{"formula": "LiB6S3", "sg": "C2/m", "xc": "PBE", "average volume per atom [Å3/atom]": 11.5}
{"formula": "Ra₂BiPaO₆", "sg": "R3̄", "xc": "HSE06", "average volume per atom [Å3/atom]": 17.9}
{"formula": "LaOS", "sg": "Cmce", "measured": "volume 19.43 Å³/atom (diffraction)", "xc": "vdW-DF-cx", "average volume per atom [Å3/atom]": 19.0}
{"formula": "Zr2NH", "sg": "P3m1", "xc": "PBE", "average volume per atom [Å3/atom]": 12.6}
{"formula": "CaMnO₄", "sg": "I4₁/a", "xc": "r2SCAN", "average volume per atom [Å3/atom]": 12.2}
{"formula": "SrZnSiO₄", "sg": "P1", "xc": "PBE", "average volume per atom [Å3/atom]": 14.1}
{"formula": "NaScBr4", "sg": "P2/c", "xc": "r2SCAN", "average volume per atom [Å3/atom]": 29.9}
{"formula": "AcPtGe", "sg": "P6₃/mmc", "xc": "r2SCAN", "average volume per atom [Å3/atom]": 24.8}
{"formula": "GdPtCu₂Zn₂", "sg": "Imm2", "xc": "r2SCAN+rVV10", "average volume per atom [Å3/atom]": 14.9}
{"formula": "Cr₂NbN₃", "sg": "Immm", "xc": "r2SCAN", "average volume per atom [Å3/atom]": 9.6}
{"formula": "LiFeRuI6", "sg": "P312", "xc": "r2SCAN", "average volume per atom [Å3/atom]": 33.1}
{"formula": "Ba₂Pd₄Ag₃In₃", "sg": "Cmmm", "xc": "r2SCAN", "average volume per atom [Å3/atom]": 22.6}
{"formula": "Cs₂FeCrS₄", "sg": "Imm2", "xc": "r2SCAN", "average volume per atom [Å3/atom]": 31.7}
{"formula": "perovskite praseodymium cobaltite", "sg": "Pnma", "measured": "volume 10.89 Å³/atom (diffraction)", "xc": "r2SCAN+U", "average volume per atom [Å3/atom]": 11.0}
{"formula": "CaPb(BO3)2", "sg": "R-3", "xc": "r2SCAN", "average volume per atom [Å3/atom]": 11.7}
{"formula": "PdBr₄", "sg": "Cmmm", "xc": "rev-vdW-DF2", "average volume per atom [Å3/atom]": 26.1}